DFT results

ytterbium dodecaboride in Fm-3m, (211) surface plane / r²SCAN+rVV10 / surface energy γ 3.24 J m⁻²
Cr2C in Pnnm / r2SCAN / B$_{0}$ 127 GPa
ordered SnTe$_{0.25}$S$_{0.75}$ in Pm / r²SCAN+rVV10 / heat of formation -0.43 eV atom⁻¹
Ca$_{3}$MoO$_{6}$ in R-3 / TASK / calculated E$_{g}$ 3.39 eV
Zr$_{8}$CO$_{3}$ in C2/m, interstitial Co / r2SCAN / E$_{bind}$ (single Co interstitial) -1.23 eV / volume change on inserting one Co atom 12.3 Å³ / difference in total cell magnetic moment (with minus without one interstitial Co atom) 0.00 μB
V4C3 in Cmmm / r2SCAN / shear modulus 168 GPa / Young's modulus (Y) 413 GPa
SrB$_{4}$Se$_{7}$ in Pmn2$_{1}$ / r2SCAN / average volume per atom 19.3 Å³/atom
In$_{6}$Se$_{7}$ in P2$_{1}$/m / r²SCAN+rVV10 / average volume per atom 25.8 Å³/atom; vs lab value: In6Se7 (P21): volume = 25.55 Å³/atom (diffraction)
SrBe$_{3}$O$_{4}$ in P-62c / r²SCAN+rVV10 / ρ 3.67 g/cm³ / decomposition energy (negative if stable) -6 meV per atom / E$_{coh}$ 6.14 eV atom⁻¹
A15 Ti$_{3}$Ir / r2SCAN / heat of formation -0.61 eV atom⁻¹
Ba$_{3}$AlN$_{3}$ in P6$_{3}$/m, neutral missing N atom, N-rich / r2SCAN / formation enthalpy 1.40 eV
HfTi3C4 in Cmmm / r2SCAN / shear modulus 191 GPa / Young's modulus (Y) 458 GPa
Y$_{4}$N$_{3}$ in R-3m / PBEsol / shear modulus 65 GPa / Young's modulus (Y) 163 GPa
Sc$_{2}$Ti$_{2}$O$_{7}$ in C2/m / r2SCAN / equilibrium crystal shape (ECS) elongation 1.01 / flatness of the minimum-surface-energy crystal shape 1.08 / dominant facet family's share of the equilibrium crystal shape (ECS) area 30 % / area-weighted mean surface energy from the Wulff construction 1.116 J m⁻² / E$_{form}$ (5 nm NP) -3.443 eV atom⁻¹ / Wadell sphericity of the Wulff polyhedron 0.93
Zr$_{3}$NiN in Cmcm / r2SCAN / calculated E$_{g}$ 0.00 eV
chromium gallium carbide MAX phase / LDA / average volume per atom 10.5 Å³/atom